Calculated properties

In3AlN4 [R3m] by PBE -> volume 15 Å³ per atom
β-copper(II) selenide, +1.5% [001] uniaxial strain by PET-MAD-S 1.6 (machine-learned potential) -> volume 20 Å³ per atom [measured: unstrained CuSe (P63/mmc): volume = 19.31 Å³/atom (diffraction)]
hexagonal titanium diboride by SCAN -> volume 9 Å³ per atom [measured: volume = 8.59 Å³/atom (diffraction)]
ordered SnS0.125Te0.875 [Pmmm, #47], -3% (100) biaxial strain by PBEsol -> volume 29 Å³ per atom
Hf3 N6 Ti1 Zr2 [Cm, #8], +1% [100] uniaxial strain by MACE-MPA-0 (machine-learned potential) -> volume 12 Å³ per atom
Ag1 Bi1 I1 P1 [R3m, #160] by LDA -> volume 25 Å³ per atom
fct CoPt by CHGNet 0.3.0 (machine-learned potential) -> volume 13 Å³ per atom [measured: volume = 13.34 Å³/atom (diffraction)]
ZnIn2S4 [P63mc] by r2SCAN+rVV10 -> volume 23 Å³ per atom [measured: volume = 22.63 Å³/atom (diffraction)]
NbRuSi [F-43m] by PBEsol -> volume 17 Å³ per atom
Cu1 Mg2 [Fddd, #70], +2% [010] uniaxial strain by PET-OMat-S (machine-learned potential) -> volume 18 Å³ per atom [measured: unstrained Cu1 Mg2 (Fddd): volume = 18.22 Å³/atom (diffraction)]
Br1 N1 Ti2 [P-6m2, #187] by PBE -> volume 14 Å³ per atom
SnSi3C2Ge2 [Cmm2], at 5 GPa by GFN1-xTB (tight binding) -> volume 16 Å³ per atom
CoNiGeSi [Pm], +1% biaxial strain in the (001) plane by PBE -> volume 13 Å³ per atom
C2 Cr3 Fe3 Ni2 [P-4m2, #115], +1.6% [110] uniaxial strain by PBEsol (remark: doubtful) -> volume 10 Å³ per atom
ordered WS0.75Se1.25 [P3m1, #156], +2.25% [0001] uniaxial strain by MACE-MPA-0+D3(BJ) (machine-learned potential) -> volume 20 Å³ per atom
ZrPtGe [F-43m], at 4 GPa by PET-MAD-S 1.6 (machine-learned potential) -> volume 19 Å³ per atom [measured: ZrPtGe (Pnma) at ambient pressure: volume = 16.91 Å³/atom (295 K, diffraction)]
Nb1 S8 Sb1 Sr4 [C2/m, #12] by r2SCAN -> volume 26 Å³ per atom
tetragonal dimanganese antimonide, -1.6% (001) biaxial strain by PBE -> volume 16 Å³ per atom [measured: unstrained Mn2Sb (P4/nmm): volume = 18.17 Å³/atom (diffraction)]
Au1 Cu2 [P-3m1, #164], -2% [0001] uniaxial strain by EAM (force field) -> volume 13 Å³ per atom
Mn6IrNi [P4/mmm] by PBEsol -> volume 11 Å³ per atom
K4AsF [R-3m] by SevenNet-0 (machine-learned potential) (remark: doubtful: it relaxed to a cell whose proportions differ from the given one's by over 8%) -> volume 30 Å³ per atom
BiTeI (bismuth telluroiodide) [P6_3mc, #186] by PBE+D3(BJ) -> volume 37 Å³ per atom
N2 Pb2 Zn1 [I4/mmm, #139], P = 2.5 GPa by PET-OMAD-S (machine-learned potential) -> volume 17 Å³ per atom
Pd1 Pt1 Si2 [Pmc2_1, #26] by PBEsol -> volume 15 Å³ per atom